Within HSE06, F1 Lu1 O1 (R-3m, No. 166) is found to have a maximum zone-centre phonon frequency ω_max of the modelled cell of 585.2 1/cm. ordered Mg0.25Hg0.75S0.75Te0.25 (Pmn2_1, No. 31) was studied in PBEsol, where its volume equals 27 A^3/atom. As1 Ca2 Na1 O1 (P4/mmm, No. 123) was studied in SOGGA, where its Debye temperature from elastic constants equals 469.2 K. Within PBEsol, Rh1 Si1 Sr1 (P4/nmm, No. 129) is found to have a second-order elastic constant C33 of 25.66 GPa, a second-order elastic constant C44 of 25.20 GPa, a polycrystalline Poisson's ratio ν (Hill average) of 0.175, an aggregate compressional wave velocity V_P of 4.009 km/s, a polycrystalline shear wave velocity of 2.515 km/s and a Debye temperature from elastic constants of 288.1 K. Mg1 O3 Sn1 (P2_1/m, No. 11) was studied in rVV10 (remark: without LO-TO splitting), where its highest-frequency Γ mode without LO–TO splitting equals 707 1/cm. Within HSE06+D3, AgPCO (P21/m) (remark: without LO-TO splitting) is found to have a highest-frequency Γ mode without LO–TO splitting of 2025 1/cm. ZrMo2SiC4 (P3m1) (+1% biaxial strain in the (10-10) plane) was studied in HSE06, where its density of states within about 0.2 eV of the Fermi energy equals 0.242 states/eV per atom, its strain energy equals 2.325 meV atom⁻¹ and its mean biaxial stress (tension positive) equals 2.937 GPa. AgBC4PN3 (R3m) was studied in PBEsol, where its volume equals 20 A^3/atom. Within optB88-vdW, Bi2 O3 (Fdd2, No. 43) is found to have a volume of 24 A^3/atom. When Bi2 O3 (P-421c) is measured, the volume is 16.91 Å³/atom (diffraction). Within HSEsol, TaSi2C3 (P3m1) (-1% uniaxial strain along [0001]) (remark: without LO-TO splitting) is found to have a highest-frequency Γ mode without LO–TO splitting of 840 1/cm. Within r2SCAN+SOC, InGa5P5Sb (P3m1) is found to have a volume of 22 A^3/atom. In3 Pd2 (P-3m1, No. 164) (-2.4% biaxial strain in the (0001) plane, other dimensions held) was studied in r2SCAN, where its density of states within about 0.2 eV of the Fermi energy equals 0.257 states/eV per atom. Mg2 Se1 Te5 Zn4 (P3m1, No. 156) was studied in PBEsol, where its orientationally averaged effective hole mass (harmonic average) equals 0.258 m0, its isotropic shear modulus μ (Hill approximation) equals 17.74 GPa, its aggregate Young's modulus Y (VRH) equals 47.14 GPa, its second-order elastic constant C11 equals 73.83 GPa and its second-order elastic constant C12 equals 31.79 GPa. Within LDA, Be4 O1 S3 (Cm, No. 8) is found to have a CBM effective mass of 0.73 m0. Within rVV10, SnBi4S7 (P-3m1) (+2.4% uniaxial strain along [11-20]) (remark: without LO-TO splitting) is found to have a highest-frequency Γ mode without LO–TO splitting of 243 1/cm. O2 Sr1 (C2/c, No. 15) was studied in r2SCAN+rVV10, where its volume equals 15 A^3/atom. In experiments on O2 Sr1 (I4/mmm), the volume is 13.76 Å³/atom (diffraction). Within PBEsol, LiCaCoH6 (F-43m) is found to have a CBM effective mass of 0.65 m0. RbAgF6 (R-3m) (at 1.5 GPa) was studied in PET-OMat-S (machine-learned potential), where its volume equals 16 A^3/atom. Within PBEsol, Al2 Ga2 N3 Sb1 (Amm2, No. 38) is found to have a lowest q = 0 optical phonon frequency ν_opt (minus sign if imaginary) of 58.84 1/cm. Within SOGGA, HgZn3S2Se2 (Pm) (+3% uniaxial strain along [100]) is found to have a calculated lowest direct band-gap energy E_dir of 0.670 eV. HgTe (F-43m) (-1.2% biaxial strain in the (001) plane) was studied in rVV10, where its volume equals 37 A^3/atom. In the lab, unstrained HgTe (F-43m) shows a volume of 33.70 Å³/atom (diffraction). Al4N3Sb (Pmm2) was studied in PET-MAD-S 1.6 (machine-learned potential), where its volume equals 13 A^3/atom. Within PET-OMat-S (machine-learned potential), Ba2SrCa7Cd2 (I4mm) is found to have a second-order elastic constant C44 of 12.22 GPa, a polycrystalline Poisson's ratio ν (Hill average) of 0.266, an aggregate compressional wave velocity V_P of 3.106 km/s, a polycrystalline shear wave velocity of 1.755 km/s and a Debye temperature from elastic constants of 167.2 K. Within PBEsol, Ag1 Ba2 Li1 Sb2 (P-6m2, No. 187) (remark: doubtful) is found to have an ε_∞ (isotropic average) of 13.58 and a n_∞ (orientational average) of 3.686.